crystal & space group & system & method & remark & result & experiment \\
\hline
MgMnO12Ta4 & Cmmm & - & HSE06 & - & atomic volume 12 Å3/atom & - \\
Ni7O12Y & Im-3 & (100)-oriented surface & r²SCAN & - & surface energy γ 1.6 J/m² & - \\
C19Hf26Mo4N13Nb2 & P4/mmm & - & r²SCAN & - & density 12.30 g/cm³; E_hull (compound itself excluded from the hull) 27 meV per atom; cohesive energy (E_coh) 7.68 eV/atom; density of states at the Fermi energy 0.23 per eV per atom & - \\
C2W3 & P6_3/mmc & - & r²SCAN & - & formation energy from the elements 0.0 eV/atom & - \\
Ge6Ni6P & Pmn2_1 & - & r²SCAN & - & atomic volume 14 Å3/atom & - \\
Ba2HfS4 & I4/mmm & - & r2SCAN+rVV10, harmonic & - & lowest Γ-point optical phonon frequency (r2SCAN, negative if imaginary) 61 cm-1; max. phonon frequency at q = 0 (r2SCAN, without NAC) 371 cm-1; lowest wavenumber of the cell-doubling phonons calculated with r2SCAN (negative if imaginary) 15 cm-1; largest imaginary phonon frequency (r2SCAN, given as negative, 0 if none) 0 cm-1; highest phonon frequency calculated with r2SCAN 474 cm-1; average phonon frequency ⟨ω⟩ calculated with r2SCAN 157 cm-1 & - \\
Mg21N30Ta10 & Cm & - & PBEsol & - & density 7.17 g/cm³; E_hull (compound itself excluded from the hull) 83 meV per atom; density of states at the Fermi energy 0.12 per eV per atom & - \\
B6K2Ni9 & R-3c & - & r²SCAN & - & net spin moment 0.0 μB per atom & - \\
Bi3SbSe6 & Pmc2_1 & - & r2SCAN+rVV10 & - & net spin moment 0.0 μB per atom & - \\
MgN2Ta & P6_3/mmc & - & r²SCAN & - & atomic volume 10 Å3/atom & - \\
Cs4Rb2MgV2PoO8 & P-3m1 & - & an optimally tuned hybrid (PBE-based, with a spin-orbit correction) & - & calculated E_g^dir − E_g (optimally tuned hybrid) 0.00 eV & - \\
Hf11N12 & R-3m & - & r2SCAN+rVV10 & - & net spin moment 0.0 μB per atom & - \\
As4C6HfMgNb7 & Pm & - & r²SCAN & - & B_0 142 GPa & - \\
zinc silicate-II & - & - & r2SCAN+rVV10 & - & density 4.71 g/cm³; E_hull (compound itself excluded from the hull) 5 meV per atom; cohesive energy (E_coh) 5.08 eV/atom & Zn2SiO4 (willemite, R-3): density 4 g/cm³ (specific gravity) \\
CaSnTe2 & P4/mmm & - & r2SCAN+rVV10 & - & formation energy from the elements -1.1 eV/atom & - \\
BiKSe2 & C2/c & - & r2SCAN+rVV10 & - & calculated band gap 1.5 eV & BiKSe2 (R-3m): band gap 1.09 eV (powder, diffuse reflectance) \\
O6ScY3 & R-3 & - & PBE0 & - & net spin moment 0.0 μB per atom & - \\
FeCoB8 & P-4m2 & (112) surface & r²SCAN & - & WF 4.6 eV & - \\
Ag2BeSnTe4 & I-42m & - & r2SCAN+rVV10 & - & calculated band gap 0.0 eV & - \\
AlB3V & P-3m1 & - & r²SCAN & - & B_0 166 GPa & - \\
In2P4SnZn & I-42m & - & r2SCAN+rVV10 & - & atomic volume 24 Å3/atom & - \\
Ag24F48GdRh7 & P-1 & - & r²SCAN & - & shear elastic modulus 9 GPa; Young's modulus (Y) 26 GPa & - \\
O15Rb4U5 & P4/mmm & - & r²SCAN & - & atomic volume 17 Å3/atom & - \\
Pd12Cu3Sb4 & I-43d & (111) surface & RPBE & - & ΔE_H (RPBE) -0.37 eV; ΔE_S (RPBE) -1.03 eV; RPBE adsorption energy difference E_ads(H) − E_ads(S) 0.66 eV & - \\
Cu2HgIn2S5 & Cm & - & r2SCANh & - & formation energy from the elements -0.6 eV/atom & - \\
N2Te3Y4 & Pnna & - & r²SCAN & - & calculated band gap 1.9 eV & - \\
Tm2CS & R-3m & - & r2SCAN+rVV10 & 4f levels left out & calculated band gap 0.0 eV & - \\
Be3Se2Te & Cmc2_1 & - & r2SCAN+rVV10 & - & atomic volume 19 Å3/atom & - \\
Bi6Te5Y & P-3m1 & - & r2SCAN+D4 & - & atomic volume 35 Å3/atom & - \\
Hg3S4Zn & I-42m & - & r²SCAN & - & hydrogenic donor binding energy 1.8 meV; orbit radius of a donor electron in the hydrogenic model 199.7 Å; static dielectric constant for point-charge screening 19.7 & - \\
RbPtGa4Ge2 & P4/mmm & compare: mixture & BEEF-vdW against the same mixture relaxed again & relaxed again to a volume 10% larger than its try's & BEEF-vdW energy relative to the mixture of competing phases 27 meV per atom & - \\
Cu5NO5 & P-1 & - & r2SCAN+U+rVV10 & - & B_0 61 GPa & - \\